First-principles data

| compound | space group | system | theory | remark | result | observed |
|---|---|---|---|---|---|---|
| Li3IrPd4Cd4In4 | Fm-3m | - | r2SCAN+rVV10 | - | shear modulus 37 GPa; Young modulus 99 GPa | - |
| terbium pyrogermanate (Tb2Ge2O7) | Fd-3m | - | r2SCAN+rVV10 | - | formation energy from the elements -2.93 eV atom⁻¹ | - |
| LiSr5GdMg5O12 | P-1 | - | r2SCAN | - | net magnetic moment μ 0.00 Bohr magnetons per atom | - |
| Ti3Ge | I-4 | (110) surface | r2SCAN | - | surface energy per unit area 1.77 J m-2 | - |
| PbTiO4 | C2/c | - | G₀W₀@r2SCAN | - | computed G₀W₀ quasiparticle band gap 2.61 eV | - |
| magnesium sulphide (MgS) | P4/m | - | r2SCANh | - | mean atomic volume 18.2 Å³/atom | MgS (Fm-3m): volume 17.61 Å³/atom (diffraction) |
| Ta3Ir4Al2Sb3 | P-42m | - | r2SCAN+rVV10 | - | formation energy from the elements -0.60 eV atom⁻¹ | - |
| BaAc2O4 | R-3m | - | r2SCAN+rVV10 | - | mean atomic volume 19.1 Å³/atom | - |
| aluminum monoselenide (AlSe) | P63/mmc | - | HSE06+D3 | - | computed smallest direct gap 3.05 eV; computed band gap including spin-orbit coupling 1.60 eV; density 3.69 g/cm³; energy above the convex hull of competing phases 40 meV/atom | - |
| BaMg3Ga2Ge2O10ClF | P21 | carriers: electrons | HSE06 | - | HSE06 conduction-band effective mass in the light-mass direction 0.39 m0; m_e* (HSE06, heaviest direction) 0.42 m0; assured m*_DOS,e (HSE06) 0.40 m0; HSE06 Fermi surface complexity factor for electrons 1; assured N_v*K* for electrons (HSE06) 1; smallest HSE06 direct gap between the first and second conduction bands near the band edge 1.36 eV | - |
| K2NiF4-type CaNdAlO4 | I4mm | - | HSE06 | 4f levels left out | computed bandgap 4.69 eV | - |
| Ca2AgZn3As4 | P-3m1 | - | r2SCAN | - | net magnetic moment μ 0.00 Bohr magnetons per atom | - |